PBE predicts that PdPb2 (I4/mcm, tetragonal) (-3% axial strain in the [001] direction) has a volume of 24.0 Å³ per atom. In experiments on unstrained PdPb2 (I4/mcm), the volume is 22.95 Å³/atom (diffraction).